Calculated properties

With DFT-PBEsol, we obtain for antifluorite Mg2Si (under biaxial strain of -1% in the (001) plane) (remark: doubtful: the gap is so narrow that the bands may be crossed or inverted) a calculated smallest direct gap of 1.957 eV. In the lab, unstrained Mg2Si (Fm-3m) shows a smallest direct gap of 2.17 eV (roughly, at 77 K, by reflectivity).
With LAK, we obtain for In2Al2PSb3 in R3m (remark: doubtful: it includes the strain energy of another functional's geometry) a formation energy of -0.3 eV per atom.
Calculations on ordered Sr0.5Ca0.5S in R-3m with r2SCAN-L yield a hole mass (harmonic mean over directions) of 0.567 m_e.
Calculations on Ti2NbAl2 in Amm2 (using the Ti2VAl2 cell parameters) with r2SCAN+rVV10 yield a calculated band gap of 0.0 eV.
Calculations on rhombohedral graphite (C) in R-3m (+2.25% shear strain between [1-100] and [11-20]) with r2SCAN+rVV10 yield a mean distance to the nearest neighbour of 1.408 Å, a shortest distance from C to its first shell of neighbours of 1.408 Å and a longest distance from C to its first shell of neighbours of 1.427 Å.
With PET-OMat-S (machine-learned potential), we obtain for SiO2 in Ama2 a highest zone-centre vibration of the computed cell of 1186 cm⁻¹.
With MACE-MPA-0 (machine-learned potential), we obtain for ZrVNb2N4 in P3m1 a shear modulus (Hill average) of 155.8 GPa, a Young's modulus (Hill average) of 396.7 GPa, an elastic constant C11 of 511.6 GPa, an elastic constant C12 of 160.6 GPa, an elastic constant C13 of 190.5 GPa and an elastic constant C33 of 523.2 GPa.
Calculations on Pt2Au in I4/mmm with OFR2 yield a density of states within about 0.2 eV of the Fermi level of 1.239 states/eV per atom and a mean Fermi velocity of 3.645 10⁵ m/s.